Sn3GeSi2N8 [Pm, No. 6], under biaxial strain of -1.2% in the (001) plane / DFT (PBEsol) / longest Sn–neighbour distance in the first coordination sphere 2.103 Å / out-of-plane strain ε⊥ for the (001) orientation 0.834 %
NbCr2MoN4 [Pmm2] / PW91 / computed band gap 0.00 eV
rock-salt TaC [Fm-3m], at 5 GPa / PET-OMAD-S (machine-learned potential) / atomic volume 10.8 Å3/atom [experiment: TaC (Fm-3m) at ambient pressure: volume = 11.04 Å³/atom (diffraction)]
W4SeTe7 [P3m1] / optB88-vdW (remark: doubtful: it includes the strain energy of another functional's geometry) / E_f 0.00 eV per atom
NbTaN [Cm, No. 8], biaxially strained by +1.6% in the (001) plane, cell otherwise fixed / DFT (PBEsol) / electronic DOS in a window of about ±0.2 eV centered on the Fermi energy 0.390 states/eV per atom / E_strain 12.47 meV per atom / half-trace of the in-plane stress tensor (compression negative) 9.498 GPa
Nb2Zr4C3N3 [P-3m1, No. 164] / PET-OMat-S (machine-learned potential) / E_f -1.21 eV per atom
TiAl2SrO6 [P4/mmm, No. 123], using the SrAl2ZrO6 cell parameters / PBE+U / hole conductivity effective mass (directional harmonic mean) 0.690 m_0
Ge3Sn [P-4m2, No. 115], under biaxial strain of -2% in the (100) plane / MACE-MPA-0 (machine-learned potential) / E_strain 6.909 meV per atom / half-trace of the in-plane stress tensor (compression negative) -2.174 GPa
ZnO [P42/mnm, No. 136] / DFT (PBEsol) / atomic volume 12.4 Å3/atom [experiment: ZnO (P63mc): volume = 11.80 Å³/atom (diffraction)]
hexagonal CdTe / DFT (r2SCAN) / C33 69.76 GPa / C44 11.38 GPa / Poisson's ratio (Voigt–Reuss–Hill average) 0.347 / longitudinal wave speed cL in a polycrystal 3.218 km/s / vt (polycrystal) 1.559 km/s / Debye temperature derived from elastic moduli 158.9 K [experiment: CdTe (F-43m): Poisson's ratio = 0.4; CdTe (zincblende, F-43m): longitudinal speed of sound = 3.4 km/s (300 K), transverse speed of sound = 1.7 km/s (300 K), Debye temperature = 160 K (calorimetric, low-temperature limit)]
InLiO2 [I41/amd, No. 141], under biaxial strain of -3.6% in the (001) plane / DFT (PBEsol) / atomic volume 11.0 Å3/atom
GaBNP [P-6m2, No. 187], +0.8% [11-20] uniaxial strain / PBEsol+D3 (remark: doubtful: the gap is so narrow that the bands may be crossed or inverted) / computed minimum direct energy gap 0.371 eV